Compound, Space group, System, experiment, Theory, Remark, Result
EuCdGeS₄, "Ama2, No. 40", -, -, LAK, -, spin moment at the Eu site 6.88 μ_B
NaCl-type potassium iodide, -, structure from r2SCAN with the rVV10 vdW correction, "band gap = 6.3 eV (rocksalt, 80 K, direct, Γ15(3/2)-Γ1 interband threshold, optical absorption)", B3LYP, -, calculated energy gap 5.39 eV
CsCl-type caesium iodide, -, -, "refractive index = 1.8 (298 K, unactivated)", GGA-PBE, "of the electrons alone, at long wavelengths", optical refractive index 1.79; optical birefringence 0.000
tungsten tetrachloride oxide, "I4, No. 79", -, -, rVV10, without LO-TO splitting, maximum zone-center phonon frequency (no LO-TO splitting) 764 1/cm
n = 2 Ruddlesden–Popper Sr₃Ti₂O₇, -, -, "a = 3.899, c = 20.315 Å (295 K, powder XRD)", SCAN, -, lattice constant a 3.890 Å; cell parameter along the c axis 20.315 Å
zinc orthosilicate-I, -, -, "a = 13.971, c = 9.334 Å (willemite)", GGA-PBE, -, lattice constant a 14.125 Å; cell parameter along the c axis 9.403 Å
pyrochlore neodymium zirconium oxide, -, -, -, r2SCAN0, 4f levels left out, calculated energy gap 6.32 eV
anti-ReO3 tricopper nitride, -, -, volume = 13.87 Å³/atom (diffraction), rev-vdW-DF2, -, V/N 13.8 Å³ per atom
cubic silicon diphosphate, "Pa-3, No. 205", -, a = 7.48 Å (K6_1 type), MS2, -, lattice constant a 7.647 Å
Mg₁₀Si₃O₁₄(OH)₄, "Pnn2, No. 34", -, "Mg10Si3O14(OH)4 (superhydrous B, Pnnm): formation enthalpy = -9328 kJ/mol (298 K, drop-solution calorimetry)", BLYP, -, formation energy per atom -2.57 eV atom⁻¹
CoBr2, P-3m1, on the r2SCAN+U+rVV10 structure, -, "r2SCAN+U+rVV10 with independent particles and r2SCAN+U+rVV10's gap, at long wavelengths", -, optical refractive index 2.12; optical birefringence 0.0712
Li₃Al₂, "R-3m, No. 166", -, -, vdW-DF2, -, formation energy per atom -0.26 eV atom⁻¹
BiCu3S3, P212121, -, "BiCu3S3 (P212121): smallest direct gap = 1.18 eV (film, 80 K, optical absorption onset)", vdW-DF2, it relaxed far from the starting structure, calculated minimum vertical gap between the valence and conduction bands 1.04 eV
cerium monosulfide, "Fm-3m, No. 225", -, "bulk modulus = 82 GPa (powder, isothermal, static compression)", GGA-PBE, -, bulk modulus B 77 GPa
Na3Si17, Fd-3m, -, "a = 14.717 Å (single crystal, X-ray diffraction from)", SCAN, -, lattice constant a 14.664 Å
Nd₃Ni₁₃B₂, "P6/mmm, No. 191", -, -, vdW-DF2, -, formation energy per atom -0.38 eV atom⁻¹
rock-salt caesium hydride, "Fm-3m, No. 225", -, -, BEEF-vdW, -, elastic tensor component C33 19.9 GPa; elastic tensor component C44 5.5 GPa; elastic tensor component C66 5.5 GPa
Cr, Im-3m, -, "C44 = 101 GPa (bcc, single crystal, 298 K)", r2SCAN+rVV10, -, elastic tensor component C33 320 GPa; elastic tensor component C44 110 GPa; elastic tensor component C66 110 GPa
spinel CdCr2O4, Fd-3m, -, "electronic permittivity = 4.6 (cubic spinel, single crystal, infrared reflectivity fit)", DFT-LDA, -, electronic contribution to the dielectric constant 7.02
elpasolite caesium silver indium chloride, -, -, -, HSE, -, formation energy per atom -1.53 eV atom⁻¹
Nb5Ge3, I4/mcm, -, "a = 10.146, c = 5.136 Å (W5Si3 type)", r2SCAN0, -, lattice constant a 10.146 Å; cell parameter along the c axis 5.098 Å
fluorite-type mercury difluoride, -, -, volume = 14.17 Å³/atom (diffraction), AM05, -, V/N 14.3 Å³ per atom
rock-salt TiC, Fm-3m, -, "a = 4.329 Å (NaCl (B1) type, stoichiometric composition)", HSE06+D3, -, lattice constant a 4.255 Å
Pd₂HfGa, "Fm-3m, No. 225", -, -, r2SCAN0, -, V/N 16.0 Å³ per atom
Sr2CdGe2OS6, P-421m, -, -, r2SCAN0, -, formation energy per atom -1.47 eV atom⁻¹
Heusler Ni₂VGa, -, -, -, r²SCAN, -, cohesive energy E_coh 4.51 eV atom⁻¹
Gd₄GaSbS₉, "Aea2, No. 41", -, -, B3LYP, in its own antiferromagnetic order, magnetization M 0.00 μ_B/atom
hexagonal perovskite Ba₅Ta₄O₁₅, -, -, volume = 14.23 Å³/atom (diffraction), GGA-PBE, -, V/N 14.7 Å³ per atom
triclinic cupric tungstate, -, r2SCAN-optimized structure, band gap = 2.3 eV, HSE, -, calculated energy gap 3.56 eV
rock-salt europium sulphide, -, -, "zone-centre TO phonon = 186.5 cm⁻¹ (cubic, 2 K, IR measurement)", vdW-DF2, -, long-wavelength transverse optical (TO) phonon frequency 176 1/cm
hexagonal gallium monosulfide, -, -, Debye temperature = 215 K (hexagonal), MS2, -, longitudinal elastic wave velocity 3.00 km/s; shear wave velocity 1.82 km/s; Debye temperature θ_D 98.5 K
α-NaVO3, C2/c, -, formation enthalpy = -2.3751 eV/atom (298 K), rev-vdW-DF2, -, formation energy per atom -2.44 eV atom⁻¹